Task: estimate the DFT (LDA) result for neutral antisite Se on the S sublattice (Se_S) (site 2 of 5) in a sheet of Hf₂SnS₅Se (27 atoms per supercell).
Answer: ionization energy 6.46 eV

Task: estimate the DFT (r2SCAN) result for As substituting for S (site 2 of 3) in a sheet of Sn5S6Se4 (1 in 12).
Answer: cell length a 3.727 Å, cell length b 32.42 Å, vertical distance between the top and bottom atoms 3.331 Å, doped-site bond distance d_avg, averaged over the 3 nearest neighbours 2.714 Å and relative change in area per atom -0.060 %

Task: estimate the DFT (r2SCAN) result for SrPbSe₂ (No. 123).
Answer: calculated E_gap 1.18 eV

Q: What does HISS give for a substitutional vanadium impurity at the Ru site in FeSi-type RuSi (No. 198) (1 out of 16)?
A: The calculated widest gap in the density of states around EF is 0.838 eV, the calculated energy gap between occupied and unoccupied states is 0.838 eV, the cell spin magnetic moment is 3 Bohr magnetons and the largest on-site spin moment is 2.157 Bohr magnetons.
When undoped RuSi (P213) is measured, the band gap is 0.31 eV (activated resistivity).